First-principles data

LaCO in C2/m, monoclinic / DFT-PBEsol / a 7.013 angstrom / b lattice parameter 3.966 angstrom / c 7.261 angstrom
ytterbium cerium selenide YbCeSe3 in Cmcm, orthorhombic / DFT-PBEsol / a 3.978 angstrom / b lattice parameter 13.15 angstrom / c 9.614 angstrom / crystallographic density Dx 7.263 g/cm3 / average nearest-neighbor distance 2.796 angstrom / minimum distance between any two atoms 2.724 angstrom; vs observed: a = 4.023, b = 13.065, c = 9.885 Å (diffraction, on the paper's own axes)
calcite-type FeBO3, substitutional cobalt impurity at the iron site (CoFe), 1 in 8 / DFT-r2SCAN / a 4.614 angstrom / c 14.40 angstrom / average distance from the impurity site to the 6 nearest atoms 1.984 angstrom / relative change in mean atomic volume -0.767 %
intermetallic SrTaIr in P4/nmm, tetragonal / DFT-r2SCAN / a 4.525 angstrom / c 7.531 angstrom / crystallographic density Dx 9.925 g/cm3 / average nearest-neighbor distance 2.877 angstrom / mean interatomic distance between strontium and its 14 nearest neighbouring atoms 3.648 angstrom